hexagonal ordered W₀.₅Mo₀.₅Se₂ (P-6m2) by PBEsol => calculated E_gap 0.85 eV [experimental value: W0.5Mo0.5Se2 (monolayer, P63/mmc): optical gap 1.57 eV (monolayer, 300 K, photoluminescence)]
rhombohedral Bi₂RuFeO₆ (R3), ε_[0001] = -1.5%, uniaxial by LDA => density of electronic states g(E) within roughly 0.2 eV on either side of the Fermi level 0.779 states/eV per atom, spin polarization near EF 13.72 %, largest local magnetic moment (spin contribution) 3.522 μB
ScAlBN3 (P3m1) by r2SCAN (remark: doubtful) => average electron effective mass 2.22 m₀
tetragonal CaIr₂As₂ (I4/mmm) by PBEsol => density of electronic states g(E) within roughly 0.2 eV on either side of the Fermi level 0.415 states/eV per atom, C11 196.6 GPa, C12 105.7 GPa, C13 69.88 GPa, C33 106.8 GPa, C44 -35.69 GPa
NaCl-type SnSe by PBEsol => V/N 26.2 A^3/atom [experimental value: volume 27.27 Å³/atom (diffraction)]
orthorhombic TiSi₂O₆ (C222), +2% biaxial strain parallel to (001) by PBE => longest Si bond length in the first coordination shell 1.647 angstrom, strain along the (001) plane normal -2.550 %
rhombohedral ordered Ga₀.₅Al₁.₅O₃ (R3), ε_[11-20] = +1%, uniaxial by PBEsol => lattice constant a 4.833 angstrom, lattice constant c 13.10 angstrom, ρ_calc 4.608 g/cc, mean NN distance 1.874 angstrom, shortest Ga–X distance (X in the first shell) 1.910 angstrom, longest Ga bond length in the first coordination shell 2.109 angstrom
trigonal AuInSeTe (P3m1), pressurized to 8 GPa by PBE => volumetric strain -13.19 %